DFT results

InGa3TeSe3 in P3m1, -1.6% biaxial strain in the (0001) plane by PET-OMAD-S+D3(BJ) (machine-learned potential) -> E(ε) − E(0) 4.139 meV per atom, mean in-plane stress σ∥ (positive = tensile) -1.689 GPa
hexagonal zinc selenide, -2.4% isotropic strain within the (10-10) plane by PBE -> mean atomic volume 23.0 Å³ per atom [lab value: unstrained ZnSe (P63mc): volume 22.39 Å³/atom (diffraction)]
LiYAgP2 in Pmmm, -1% uniaxial strain along [010] by PBEsol -> a-axis length 3.861 Å, cell length b 3.867 Å, unit-cell parameter c 5.588 Å, theoretical density 5.288 g/cc, average nearest-neighbor distance ⟨dNN⟩ 2.503 Å, shortest bond length from P to its first coordination sphere 2.222 Å
NbTaLi2O6 in Amm2, biaxially strained by +4.5% in the (100) plane, cell otherwise fixed by HSE06@PBE -> calculated smallest direct gap 5.497 eV
Al3GaIn2N6 in P31m by MACE-MPA-0+D3(BJ) (machine-learned potential) -> Voigt–Reuss–Hill shear modulus 88.05 GPa, VRH-averaged elastic modulus E 225.8 GPa, elastic stiffness constant C11 296.6 GPa, elastic stiffness constant C12 119.5 GPa, elastic stiffness constant C13 90.77 GPa, elastic stiffness constant C33 359.4 GPa
trigonal selenium in P3121 by PBEsol (remark: doubtful: it relaxed to a cell whose proportions differ from the given one's by over 8%) -> bulk modulus K 29 GPa [lab value: bulk modulus 7.9 GPa (298 K, isothermal, crystalline)]
Sn3Si in P3m1 by PBE (remark: doubtful: it includes the strain energy of another functional's geometry) -> E_form 0.14 eV/atom
AlCu in R-3m by PBEsol -> mean atomic volume 13.4 Å³ per atom [lab value: AlCu (C2/m): volume 14.03 Å³/atom (diffraction)]